DFT results

GGA-PBEsol run on RbScZnBr3Cl3 [P1] finished: largest normal-mode wavenumber at the simulation cell's Brillouin-zone center = 309.1 cm-1, mixing energy relative to RbScZnBr6 and RbScZnCl6 in the P312 structure = 0.131 meV/atom
PET-OMat-S (machine-learned potential) run on SrZnInGa2 [C2] finished: cell volume per atom = 23.2 Å³/atom
LDA run on IrPtCuGa [F-43m] finished: electronic density of states near the Fermi level (within about 0.2 eV) = 0.340 states/eV per atom, avg. Fermi velocity vF = 6.225 10⁵ m/s
GGA-PBEsol run on RbTlGeCl5Br [Imm2] finished: ΔEf = -1.19 eV per atom
HISS run on RhPtCu4 [P4/mmm] finished: electronic density of states near the Fermi level (within about 0.2 eV) = 0.395 states/eV per atom
B1WC run on wurtzite CdTe [P63mc] finished: cell volume per atom = 33.9 Å³/atom; vs measured: CdTe (F-43m): volume = 34.01 Å³/atom (diffraction)
r2SCAN+D3(BJ) run on SiSSe [C2/m] finished: lattice constant a = 11.29 angstrom, b-axis lattice constant = 5.674 angstrom, unit-cell parameter c = 5.643 angstrom, theoretical density = 2.945 g cm⁻³, mean NN distance = 2.181 angstrom, β (conventional cell) = 119.8 degrees; vs measured: SiSSe (phase not stated): density = 2.67 g/cm³ (orthorhombic, shock-synthesised, X-ray density)
MACE-MPA-0 (machine-learned potential) run on ZrTiPdIn [P4mm] finished: Hill shear modulus = 33.19 GPa, E_VRH = 90.17 GPa, elastic stiffness c11 = 135.1 GPa, elastic stiffness c12 = 78.65 GPa, elastic stiffness c13 = 99.66 GPa, elastic stiffness c33 = 133.1 GPa
HSE run on Ba2HfS2Se2 [I4/mmm], +2.4% biaxial strain in the (001) plane, other dimensions held (remark: without LO-TO splitting) finished: highest-frequency Γ mode without LO–TO splitting = 294 cm-1
TASK run on MgZnO2 [P-4m2], -3% biaxial strain in the (001) plane finished: calculated smallest direct gap = 3.219 eV; vs measured: MgZnO2 (alloy, P63mc): band gap = 4.5 eV (film)
GFN1-xTB (tight binding) run on Sn2GeSi [C2], +1.2% axial strain in the [100] direction finished: strain energy per atom = 0.916 meV/atom, stress along the uniaxial loading direction (positive for tension) = 0.856 GPa
HSE run on Hf2PdN [R-3m] finished: electronic density of states near the Fermi level (within about 0.2 eV) = 0.428 states/eV per atom, avg. Fermi velocity vF = 5.087 10⁵ m/s